First-principles data

compound; space group; case; method; remark; result; measured
Se3Zr; P21/m; -; PBE0; -; calculated electronic band gap 2.00 eV; optical gap = 1.1 eV (for indirect transitions, at room temperature, from a Tauc plot of absorption, on a single crystal)
perovskite EuO3Ti; Pm-3m; -; r²SCAN0; in its own antiferromagnetic order; magnetic moment per atom 0.00 μB/atom; EuO3Ti (perovskite, slightly tetragonal at low temperature, I4/mcm): saturation moment per atom = 1.346 μB (powder, SQUID magnetometry)
I6Rb2Te; Fm-3m; based on the r²SCAN-rVV10 crystal structure; G0W0 from PBE; -; calculated electronic band gap 2.00 eV; I6Rb2Te (P4/mnc): optical gap = 1.46 eV (300 K, diffuse reflectance)
monoclinic CrO4Sr; -; -; GGA-PBEsol; -; E_form -2.45 eV/atom; formation enthalpy = -1435 kJ/mol (monoclinic)
rhombohedral S; -; -; BLYP; it relaxed far from the starting structure; volume 160.1 A^3/atom; volume = 23.56 Å³/atom (183 K, diffraction)
B2 MgAg; Pm-3m; -; r²SCAN+D4; -; volume 17.8 A^3/atom; volume = 16.85 Å³/atom (diffraction)
orthorhombic S2Si; -; -; HSE06; -; E_form -0.76 eV/atom; formation enthalpy = -250.6 kJ/mol (298 K)
cochromite (CoCr2O4); -; -; revTPSS; -; E_form -1.72 eV/atom; formation enthalpy = -1430 kJ/mol (298 K, thermochemical tables)
M'-O4TaY; -; -; vdW-DF-cx; -; volume 12.2 A^3/atom; volume = 12.25 Å³/atom (diffraction)
orpiment (As2S3); P21/c; based on the r²SCAN-rVV10 crystal structure; G0W0 from HSE06; -; calculated electronic band gap 3.20 eV; band gap = 2.5 eV (monoclinic)
FeTi; Pm-3m; -; revPBE+D3; -; "G_iso 114 GPa; polycrystalline Young's modulus E 291 GPa; Poisson's ratio of a randomly oriented polycrystal 0.273; elastic constant C11 427 GPa; elastic constant C12 106 GPa; elastic constant C13 106 GPa"; C11 = 310 GPa (B2 (CsCl type), ultrasonic resonance and velocity), C12 = 86 GPa (B2 (CsCl type), ultrasonic resonance and velocity)
Ga4GePb4S12; P-421c; -; HSE06; -; "lattice parameter a 12.808 Å; lattice parameter c 6.235 Å"; a = 12.673, c = 6.128 Å (293 K, diffraction)
Ga3Sc5; P63/mcm; -; HSE06; -; volume 21.1 A^3/atom; -
trigonal LiNbO3; -; -; HSEsol; -; calculated electronic band gap 5.09 eV; optical gap = 3.85 eV (optical absorption)
MgSe4SnSr; Fdd2; -; HSEsol; -; calculated electronic band gap 2.83 eV; MgSe4SnSr (orthorhombic): band gap = 1.8 eV
Ga4Se7Sn; Pc; -; AM05; -; "lattice parameter a 7.620 Å; unit-cell parameter b 6.742 Å; lattice parameter c 13.150 Å; unit cell parameter beta 106.34 deg"; a = 7.577, b = 6.666, c = 13.023 Å (293 K, X-ray diffraction, on the paper's own axes)
AlAs; -; -; BLYP; -; ε∞ 9.47; electronic permittivity = 8.16 (300 K)
HgTe; F-43m; -; r²SCAN+rVV10; -; E_form -0.16 eV/atom; formation enthalpy = -32.2 kJ/mol (cubic, 298 K)
AuI; P42/ncm; -; PBE0; -; calculated min. direct gap 4.16 eV; -
B2H4O4; P21/c; -; MS2; -; "lattice parameter a 7.743 Å; unit-cell parameter b 7.709 Å; lattice parameter c 7.350 Å; unit cell parameter beta 118.63 deg"; -
Tl2BiP2S7; C2/c; -; GGA-PBEsol; -; "lattice parameter a 23.019 Å; unit-cell parameter b 6.629 Å; lattice parameter c 18.454 Å; unit cell parameter beta 120.53 deg"; -
GeO4Zr; I41/a; -; revPBE+D3; -; "G_iso 86.6 GPa; polycrystalline Young's modulus E 228 GPa; Poisson's ratio of a randomly oriented polycrystal 0.317; elastic constant C11 389 GPa; elastic constant C12 163 GPa; elastic constant C13 126 GPa"; -
BaEu2ZnO5; Pnma; -; r²SCAN0; -; volume 14.3 A^3/atom; volume = 14.48 Å³/atom (diffraction)
B1 PbTe; -; -; revPBE; -; "highest zone-center phonon frequency with LO-TO splitting 105 1/cm; ωLO(q → 0) 105 1/cm"; zone-centre LO phonon = 114 cm⁻¹ (unscreened LO frequency)